LiAgCl2 (R-3m), -3% uniaxial strain along [0001]
functional: PBE0@PBE
calculated E_g: 4.87 eV

Sc3Al2N5 (C2/m), +1.5% uniaxial strain along [100]
functional: WC
calculated E_g: 0.55 eV

ruthenium diboride (Pmmn), +2.4% biaxial strain in the (001) plane, other dimensions held
functional: LDA
calculated E_g: 0.00 eV
experiment: unstrained RuB2 (Pmmn): band gap = 0 eV (a metal, no gap)

sodium bismuth sulfide (R-3m)
functional: MS2
calculated E_g: 1.67 eV
experiment: NaBiS2 (alloy, Fm-3m): band gap = 1.4 eV (nanostructure, optical absorption)

AgAlMo2O8 (P2), -4.5% biaxial strain in the (001) plane
functional: HSE06@PBE
calculated E_g: 2.21 eV

copper(I) tetrachloroaluminate (P2/m)
functional: HSE06
calculated E_g: 3.58 eV
experiment: CuAlCl4 (P-42c): optical gap = 4.3 eV (powder, diffuse reflectance edge)

Co4NiSn10 (I4/mmm)
functional: PBEsol
calculated E_g: 0.00 eV

Cs6Cl5Br (Cmmm)
functional: TPSS
calculated E_g: 5.20 eV

Sb3Se2 (P-42_1m), on the lattice of Au3Se2
functional: PBEsol
calculated E_g: 0.00 eV

HgMnAl4Se8 (F-43m)
functional: HSE06
remark: not the ground state
calculated E_g: 1.77 eV

GeSi2N4 (P2_1/m), +0.8% biaxial strain in the (001) plane
functional: HSE06@PBE
calculated E_g: 4.89 eV

W4SeS7 (Cm), -0.8% biaxial strain in the (100) plane
functional: PBE
calculated E_g: 0.90 eV

Mg3Y2As4 (P-43m)
functional: mBJ
calculated E_g: 1.84 eV

GeSi3 (P3m1)
functional: PBEsol0
calculated E_g: 1.53 eV

WMo2Pt6 (C2/m), -2.4% uniaxial strain along [001]
functional: SCAN
calculated E_g: 0.00 eV

BiSbTe3, sheet, +3.2% biaxial strain in its plane
functional: r2SCAN+rVV10
calculated E_g: 0.70 eV

wurtzite indium(III) nitride
functional: PBEsol+D3(BJ)
calculated E_g: 0.00 eV
experiment: band gap = 0.7 eV (photoluminescence)

HTT lanthanum cuprate, +2.4% biaxial strain in the (110) plane
functional: PBE
calculated E_g: 0.00 eV

CsKH6SnO6 (R3), +2% biaxial strain in the (0001) plane
functional: HSE06@PBE
calculated E_g: 5.41 eV

Ga3Se2S, sheet, +3% biaxial strain in its plane
functional: GLLB-SC
calculated E_g: 2.36 eV

IrCuAl2 (P4/mmm)
functional: r2SCAN
calculated E_g: 0.00 eV

WMoO6 (P4mm)
functional: PBEsol
calculated E_g: 0.15 eV

Sn2NBr, sheet, +1.6% uniaxial strain in its plane, at right angles to a shortest lattice vector
functional: WC
calculated E_g: 0.67 eV

wurtzite MgTe (P63mc), -1% biaxial strain in the (0001) plane
functional: GW (G0W0 from PBE)
calculated E_g: 3.61 eV
experiment: unstrained MgTe (β, wurtzite, P63mc): band gap = 3.49 eV (direct)

tin(IV) sulfide, sheet
functional: HSE06@PBE
calculated E_g: 2.43 eV

tungsten disulphide (P6_3/mmc), +1% biaxial strain in the (0001) plane, other dimensions held
functional: LDA
calculated E_g: 0.81 eV
experiment: unstrained WS2 (2H, P63/mmc): band gap = 1.4 eV (bulk, indirect)

TaMoS4 (P-6m2), +2.4% biaxial strain in the (0001) plane
functional: LDA
calculated E_g: 0.00 eV

Cd3SnTe4 (Pm-3m)
functional: LDA
calculated E_g: 0.00 eV

BaSrHfZrO6 (F-43m)
functional: HSE06@PBE
calculated E_g: 5.27 eV

Cd4SSe2Te (P3m1)
functional: PBE0
calculated E_g: 1.53 eV

RuNiAl2 (P4/mmm), +4.5% shear strain between [100] and [001]
functional: WC
calculated E_g: 0.00 eV

Hg2NI (R3m), at 2 GPa
functional: PBEsol
calculated E_g: 0.00 eV